DFT results

* Ga3B2Sb5 (space group I-4m2): GGA-PBEsol formation energy per atom 0.20 eV/atom
* MgRuIrSn (space group F-43m): GGA-PBEsol volume 15.4 A^3/atom
* Sc₂IrCo (space group No. 225): r²SCAN (remark: doubtful: it includes the strain energy of another functional's geometry) energy difference ΔE with respect to the P4/mmm arrangement having 67% dissimilar-atom pairs -19.86 meV/atom
* Na₂CdSiSeS₃ (space group No. 35): GGA-PBEsol hole conductivity effective mass (directional harmonic mean) 0.942 mₑ, energy relative to the Cm ordering 1.156 meV/atom
* ordered Rh₅Sn₀.₅Ge₂.₅ (space group No. 6), -1.5% biaxial strain in the (001) plane: r²SCAN cell parameter a 5.453 Å, unit cell dimension b 3.934 Å, c lattice constant 10.65 Å, D_calc 10.99 g/cc, ⟨d_NN⟩ 2.461 Å, shortest Sn–neighbor distance in the first coordination shell 2.602 Å
* LiNiO₂ (space group No. 15): AM05 magnetic moment 0.25 Bohr magnetons per atom
* Ga₂Ti₂O₇ (space group No. 12): mBJ effective mass of electrons 1.73 mₑ
* Ta3W3Mo2 (space group Immm): GGA-PBEsol formation energy per atom -0.12 eV/atom
* 2H-NbS2 (space group P63/mmc), started as trigonal prismatic (2H): HSE06+D3(BJ) stiffness matrix element C33 77.36 GPa, stiffness matrix element C44 10.07 GPa, structural energy difference relative to the P63/mmc form 0.09 meV/atom, Poisson's ratio from the Hill-averaged bulk and shear moduli 0.297
* CaLi₄P₂ (space group No. 166): r²SCAN hole conductivity effective mass (directional harmonic mean) 0.448 mₑ
* Mn3B4 (space group Immm): r2SCAN-L magnetic moment 0.82 Bohr magnetons per atom
* ordered Hf₀.₅Zr₀.₅O₂ (space group No. 88): GGA-PBEsol computed E_g^dir 4.243 eV
* SrCa2WN4 (space group Pmn21): r²SCAN volume 17.6 A^3/atom [experiment: SrCa2WN4 (Pbca): volume = 16.82 Å³/atom (diffraction)]
* Ru₇Pt (space group No. 42), -2% uniaxial strain along [010]: PET-MAD-S 1.6 (machine-learned potential) strain energy per atom 8.020 meV/atom, uniaxial stress (tension positive) -9.658 GPa
* TiRu3Al5 (space group Imm2): SCAN computed bandgap energy 0.00 eV
* Rb₂InBiCl₆ (space group No. 146): GGA-PBEsol hole conductivity effective mass (directional harmonic mean) 0.290 mₑ
* Sr2PtCu (space group P63/mmc), +3% biaxial strain in the (0001) plane, other dimensions held: r2SCAN+SOC DOS near E_F (about ±0.2 eV) 0.667 states/eV per atom, strain energy per atom 18.37 meV/atom, mean in-plane normal stress in the tension-positive convention 2.828 GPa
* Ag₂PbSiO₄ (space group No. 82): HSE12s computed E_g^dir 2.811 eV
* rutile-type RuO₂, +4.5% shear strain between [100] and [001]: LDA (VWN) DOS near E_F (about ±0.2 eV) 0.595 states/eV per atom
* W (space group Pm-3n): MACE-MPA-0 (machine-learned potential) volume 16.2 A^3/atom [experiment: volume = 16.42 Å³/atom (diffraction)]
* Ni₆CuAgGa₄ (space group No. 139), +3% biaxial strain in the (100) plane, other dimensions held: HSE DOS near E_F (about ±0.4 eV) 0.342 states/eV per atom, strain energy per atom 21.92 meV/atom, mean in-plane normal stress in the tension-positive convention 8.699 GPa
* Co₅Ru₂ (space group No. 12): PBEsol+DMFT largest lasting magnetic moment of any d shell in the paramagnetic regime 0.476 Bohr magnetons, largest instantaneous d-shell magnetic moment 1.552 Bohr magnetons, mass enhancement m*/m 1.646
* YbNi₂As₂ (space group No. 139), -1% biaxial strain in the (100) plane: r²SCAN volume 15.7 A^3/atom
* Sc3ZnN (space group Cmcm): HSE DOS near E_F (about ±0.2 eV) 0.564 states/eV per atom